DFT results

r2SCAN+rVV10 run on TlCuTe in Pnma finished: magnetic moment = 0.0 μB per atom
r2SCAN run on K2HP3O9 in P1 finished: formation energy = -2.2 eV per atom
r2SCAN run on PdSb2 in I4/mmm finished: magnetic moment = 0.0 μB per atom
r2SCAN+U run on CuCoO3 in R32 finished: largest atomic moment = 0.96 μB, magnetisation = 0.52 T, lead of parallel spins over the best other order = 15 meV per magnetic atom
PBE run on SrCuSn2 in Cmcm finished: formation energy = -0.4 eV per atom
r2SCAN run on BaPb3-type YAl3 finished: shear modulus = 55.4 GPa, Young's modulus = 134 GPa
r2SCAN run on K2PdBi2 in Cmcm finished: density = 5.82 g/cm³, cohesive energy = 2.55 eV/atom
a learned potential, which relaxed it where DFT didn't run on Mg6VS8 in Fm-3m finished: volume, as a learned potential alone relaxes it = 18.07 Å³ per atom, formation energy, as a learned potential alone relaxes it = -1.516 eV per atom, energy above rivals, as a learned potential alone relaxes it = 69 meV per atom
r2SCAN run on B4O5F2 in Cmc21 finished: formation energy = -2.7 eV per atom
r2SCAN run on SrEu2Cl6 in I4/mmm finished: density = 3.96 g/cm³, energy above competing phases = 6 meV/atom, cohesive energy = 4.33 eV/atom
r2SCAN+U run on Ba2NiOsO6 in Fm-3m finished: largest atomic moment = 1.75 μB, magnetisation = 0.36 T, size of the spin polarisation at Fermi level = 100 %, lead of parallel spins over the best other order = 13 meV per magnetic atom; vs experimental value: ordered moment = 2.13 μB (for Ni, 5 K, neutron powder diffraction in 45 kOe); Ba2NiOsO6 (P-3m1): saturation moment per atom = 0.071 μB (powder, 5 K, SQUID isothermal magnetization)
r2SCAN+U run on Fe2GeO4 in Fd-3m finished: formation energy = -1.7 eV per atom
DD-r2SCANH with spin-orbit coupling run on CsTlTiO3 in Cmcm finished: theoretical band gap = 5.0 eV
r2SCANh run on Mg2MnO3 in P-3m1 finished: formation energy = -2.6 eV per atom
r2SCAN run on MgTi2CrPd2 in P4/mmm finished: density = 6.98 g/cm³, energy above competing phases = 24 meV/atom, cohesive energy = 4.25 eV/atom, states at Fermi level = 0.49 per eV per atom
r2SCAN run on Ta2Ni2Os in I4/mmm finished: magnetic moment = 0.0 μB per atom
r2SCAN run on Na5Sc3Mo2Te10 in C2/m finished: formation energy = -1.0 eV per atom
PBE run on BaCaSe2 in R-3m finished: formation energy = -2.0 eV per atom
PBE run on Cs3BP2 in C2/c finished: density = 3.28 g/cm³, energy above competing phases = 17 meV/atom, cohesive energy = 2.97 eV/atom; vs experimental value: Cs3BP2 (monoclinic): density = 3.548 g/cm³ (single crystal, X-ray density)
r2SCAN run on LiTi2V2O6 in C2/m finished: lead of parallel spins over the best other order = -224 meV per magnetic atom
r2SCAN run on Cs2CoMn2S4 in C222 (remark: the magnetic order is undecided) finished: magnetic moment = 0.0 μB per atom
r2SCAN run on Nb4O5 in I4/mmm finished: magnetic moment = 0.0 μB per atom
r2SCAN+rVV10 run on KV2OF5 in Imma finished: volume = 15 Å³ per atom
r2SCAN run on NaLiMnO2 in P3m1 finished: magnetic moment = 0.0 μB per atom